First-principles data

We ran PET-OMat-S (machine-learned potential) on FeIr2Pt (I-4m2) (remark: without LO-TO splitting) and found that its highest optical phonon frequency at Γ is 206 cm-1. We ran rVV10 on Ca3IrAl3Si2 (P-62m) (remark: without LO-TO splitting) and found that its highest optical phonon frequency at Γ is 325 cm-1. When K₂VCl₃F (Immm, no. 71) is calculated with PET-OMat-S+D3(BJ) (machine-learned potential) (remark: not the ground state; without LO-TO splitting), the highest optical phonon frequency at Γ is 452 cm-1. When Au₄Cu (I4/mmm, no. 139) is calculated with PET-MAD-S 1.6 (machine-learned potential) (remark: without LO-TO splitting), the highest optical phonon frequency at Γ is 181 cm-1. We ran MACE-MPA-0 (machine-learned potential) on HfRhPtIn (I4̄m2, no. 119) (remark: without LO-TO splitting) and found that its highest optical phonon frequency at Γ is 171 cm-1. When Ni₅GeAs₂ (Immm, no. 71) is calculated with DFT (PBEsol) (remark: without LO-TO splitting), the highest optical phonon frequency at Γ is 308 cm-1. We ran DFT (PBEsol) on ordered In₀.₆Ga₀.₄P (Imm2, no. 44) (remark: without LO-TO splitting) and found that its highest optical phonon frequency at Γ is 362 cm-1. We ran PET-OMAD-S (machine-learned potential) on ScBi₃Se₆ (P2₁/m, no. 11) (remark: without LO-TO splitting) and found that its highest optical phonon frequency at Γ is 212 cm-1. When Cu2MoSe4 (I-42m) is calculated with rVV10 (remark: without LO-TO splitting), the highest optical phonon frequency at Γ is 314 cm-1. When Y3Au2Ge4 (C2/m) is calculated with DFT (PBEsol) (remark: without LO-TO splitting), the highest optical phonon frequency at Γ is 257 cm-1. We ran DFT (PBEsol) on VRu₃Si₂ (P4/mmm, no. 123) (remark: without LO-TO splitting) and found that its highest optical phonon frequency at Γ is 431 cm-1. When Ti5NbCo6 (Immm) is calculated with MACE-MPA-0 (machine-learned potential) (remark: without LO-TO splitting), the highest optical phonon frequency at Γ is 292 cm-1. We ran PET-OMAD-S (machine-learned potential) on AgCu₃ (P4/nmm, no. 129) (remark: without LO-TO splitting) and found that its highest optical phonon frequency at Γ is 246 cm-1. When RhPt2Bi4 (C2/m) is calculated with PET-MAD-S 1.6 (machine-learned potential) (remark: without LO-TO splitting), the highest optical phonon frequency at Γ is 154 cm-1. When ordered InCl₀.₆I₀.₄ (C2/m, no. 12) is calculated with DFT (PBEsol) (remark: doubtful: it relaxed to a cell whose proportions differ from the given one's by over 8%; without LO-TO splitting), the highest optical phonon frequency at Γ is 123 cm-1. When Ta2W5 (R-3m) is calculated with DFT (PBEsol) (remark: without LO-TO splitting), the highest optical phonon frequency at Γ is 204 cm-1. When ordered InAs₀.₂Sb₀.₈ (Imm2, no. 44) is calculated with DFT (PBEsol) (remark: without LO-TO splitting), the highest optical phonon frequency at Γ is 205 cm-1. We ran SevenNet-0 (machine-learned potential) on CdZnGe2O6 (C2/c) (remark: without LO-TO splitting) and found that its highest optical phonon frequency at Γ is 817 cm-1. We ran MACE-MPA-0 (machine-learned potential) on Pd3CuGa2 (P4/mmm) (remark: without LO-TO splitting) and found that its highest optical phonon frequency at Γ is 179 cm-1. Experiment gives CuGeO3 (orthorhombic, non-dimerized, Pmma) a highest zone-centre phonon of 890.9 cm⁻¹ (single crystal, inelastic neutron scattering). When CuGeO₃ (copper germanate) (C2/m, no. 12) is calculated with MACE-MPA-0+D3(BJ) (machine-learned potential) (remark: not the ground state; without LO-TO splitting), the highest optical phonon frequency at Γ is 693 cm-1. We ran PET-MAD-S 1.6 (machine-learned potential) on Cs2SnCl4Br2 (I4/mmm) (remark: without LO-TO splitting) and found that its highest optical phonon frequency at Γ is 283 cm-1. When Li₂TlAsI₆ (R3̄, no. 148) is calculated with DFT (PBEsol) (remark: without LO-TO splitting), the highest optical phonon frequency at Γ is 250 cm-1. We ran DFT (PBEsol) on Ta2RuN3 (P-62m) (remark: without LO-TO splitting) and found that its highest optical phonon frequency at Γ is 743 cm-1. We ran PET-OMAD-S (machine-learned potential) on Hf4MoGe3 (I4/mcm) (remark: without LO-TO splitting) and found that its highest optical phonon frequency at Γ is 271 cm-1.